{"compound": "Hf3ZrSi4S4", "space_group": "I4mm", "system": "+1.6% biaxial strain in the (100) plane", "method": "DFT (PBE)", "cell volume per atom [Å³/atom]": 17}
{"compound": "Ba₂ZnAsBi", "space_group": "No. 46", "method": "MACE-MPA-0 (machine-learned potential)", "cell volume per atom [Å³/atom]": 35}
{"compound": "SnWSe₅", "space_group": "No. 107", "method": "PET-OMat-S (machine-learned potential)", "cell volume per atom [Å³/atom]": 48}
{"compound": "ScLuAl₂O₆", "space_group": "No. 121", "method": "DFT-LDA", "cell volume per atom [Å³/atom]": 9}
{"compound": "CaF2-type nickel disilicide", "lab value": "volume 13.17 Å³/atom (diffraction)", "method": "SevenNet-0 (machine-learned potential)", "cell volume per atom [Å³/atom]": 13}
{"compound": "InB2N2Sb", "space_group": "Cm", "method": "PBE+D4", "cell volume per atom [Å³/atom]": 16}
{"compound": "sulphur", "space_group": "No. 152", "lab value": "S (Fddd): volume 25.76 Å³/atom (298 K, diffraction)", "method": "DFT-LDA", "cell volume per atom [Å³/atom]": 21}
{"compound": "CoPd3SiGe3", "space_group": "Pm", "method": "DFT (PBEsol)", "cell volume per atom [Å³/atom]": 15}
{"compound": "WGeSi", "space_group": "Cmcm", "method": "DFT (PBEsol)", "cell volume per atom [Å³/atom]": 14}
{"compound": "TiVC₂", "space_group": "No. 166", "method": "DFT (PBEsol)", "cell volume per atom [Å³/atom]": 9}
{"compound": "GeSiN2O", "space_group": "Cm", "system": "-2.25% biaxial strain in the (100) plane", "method": "DFT (r2SCAN)", "cell volume per atom [Å³/atom]": 12}
{"compound": "indium(III) nitride", "space_group": "No. 216", "lab value": "InN (P63mc): volume 15.39 Å³/atom (diffraction)", "method": "DFT-LDA", "cell volume per atom [Å³/atom]": 15}
{"compound": "anatase TiO2", "space_group": "I41/amd", "system": "+0.5% biaxial strain in the (110) plane", "lab value": "unstrained TiO2 (I41/amd): volume 11.36 Å³/atom (diffraction)", "method": "DFT (PBEsol)", "cell volume per atom [Å³/atom]": 11}
{"compound": "Nb₂TiVS₈", "space_group": "No. 8", "method": "MACE-MPA-0 (machine-learned potential)", "cell volume per atom [Å³/atom]": 22}
{"compound": "SrMn₂P₂", "space_group": "No. 164", "method": "SevenNet-l3i5 (machine-learned potential)", "cell volume per atom [Å³/atom]": 18}
{"compound": "YGaAlN₃", "space_group": "No. 8", "system": "-1.5% [100] uniaxial strain", "method": "DFT (PBE)", "cell volume per atom [Å³/atom]": 13}